Calculated properties

| compound | space group | case | theory | remark | result | experimental value |
|---|---|---|---|---|---|---|
| NiWO4 | P2/c | - | r2SCAN+rVV10 | - | formation enthalpy -2.0 eV per atom | formation enthalpy = -1130 kJ/mol (298 K, Kubaschewski's thermochemical tables) |
| TaNb4Sb4 | I4/m | - | r2SCAN meta-GGA | - | formation enthalpy -0.4 eV per atom | - |
| TaNb2W2 | Cmcm | - | DFT (PBEsol) | - | atomic volume 17 Å³/atom | - |
| (211)-oriented B2 OsSi surface | - | - | DFT-LDA | - | work function φ 5.2 eV | - |
| Hf4TiN4 | I4/m | - | r2SCAN+rVV10 | the magnetic order is undecided | magnetization M 0.0 μ_B/atom | - |
| Co7Si16Bi | Fm-3m | - | r2SCAN meta-GGA | - | modulus of elasticity in shear 65 GPa; elastic modulus (E) 171 GPa | - |
| LiCuZrTe3 | C2/m | - | r2SCAN meta-GGA | - | magnetization M 0.0 μ_B/atom | - |
| Ge5As2Te8 | C2 | - | r2SCAN+rVV10 | - | mass density 6.22 g/cc; ΔE vs. competing phases 26 meV per atom; cohesive energy 3.10 eV per atom | Ge5As2Te8 (trigonal, P-3m1): density = 6.2 g/cm³ (direct measurement) |
| La2ZrO5 | Pnma | - | r2SCAN+rVV10 | - | modulus of elasticity in shear 53 GPa; elastic modulus (E) 140 GPa | - |
| Zr4CuN2 | Cmcm | interstitial C | r2SCAN meta-GGA | - | C binding energy (one added atom) -0.28 eV; relaxation volume of one C interstitial 6.3 Å³; change in total magnetic moment of the cell on adding one C atom 0.00 μ_B | - |
| BiMn7O12 | Im-3 | - | r2SCAN meta-GGA | - | magnetization M 1.4 μ_B/atom | - |
| Zr2PSe2 | R-3m | - | r2SCAN+rVV10 | - | formation enthalpy -1.6 eV per atom | - |